DFT results

1. La₃YC (space group Pm3̄m, #221): DFT-PBEsol average volume per atom 29 Å³/atom
2. ordered Mo₀.₅W₀.₅S₂ (space group P6̄m2, #187), (0001) in-plane biaxial strain of +1%: PBE+D3(BJ) average volume per atom 18 Å³/atom
3. ScBiO₂Se (space group I4mm, #107): revPBE average volume per atom 18 Å³/atom
4. ordered Sn₀.₂Si₀.₃Ge₀.₅ (space group Imm2, #44): DFT (r2SCAN) average volume per atom 24 Å³/atom
5. Co₂NiSi₆ (space group I4/mmm, #139), (100) in-plane biaxial strain of +1%: GFN1-xTB (tight binding) average volume per atom 14 Å³/atom
6. hcp Hf (space group P63/mmc), +0.75% biaxial strain in the (10-10) plane: DFT (r2SCAN) average volume per atom 22 Å³/atom; vs measured: unstrained Hf (P63/mmc): volume 22.35 Å³/atom (diffraction)
7. B₆P (space group R3̄m, #166): DFT-PBE average volume per atom 9 Å³/atom
8. Sn4ZnSe5 (space group I4/mmm), at 1.5 GPa: MACE-MPA-0 (machine-learned potential) average volume per atom 26 Å³/atom
9. A7 Sb, (0001) in-plane biaxial strain of +1%: DFT-PBEsol average volume per atom 30 Å³/atom; vs measured: unstrained Sb (R-3m): volume 30.21 Å³/atom (299 K, diffraction)
10. ZrTa₄C₅ (space group C2/m, #12), (001) in-plane biaxial strain of +2.4%: DFT-PBEsol average volume per atom 12 Å³/atom
11. C (space group Fmmm, #69), uniaxially strained by +1% along [100]: optB88-vdW average volume per atom 9 Å³/atom; vs measured: unstrained C (Fmmm): volume 8.74 Å³/atom (diffraction)
12. Ba₃ZrSn₂O₉ (space group Cmmm, #65), (001) in-plane biaxial strain of -2.25%: DFT-PBE average volume per atom 14 Å³/atom
13. ordered Zr₀.₅Ti₀.₅Cl₄ (space group P2, #3), (001) in-plane biaxial strain of +1.5%: r2SCAN+D3(BJ) average volume per atom 27 Å³/atom
14. BaAgAs (space group P6₃/mmc, #194), (101̄0) in-plane biaxial strain of +3%: MACE-MPA-0 (machine-learned potential) average volume per atom 30 Å³/atom; vs measured: unstrained BaAgAs (P63/mmc): volume 27.32 Å³/atom (diffraction)
15. ordered In₀.₇₅Al₀.₂₅As (space group Cm, #8): DFT-PBEsol average volume per atom 27 Å³/atom
16. TiTaRu₂ (space group Fm3̄m, #225): DFT-PBE average volume per atom 15 Å³/atom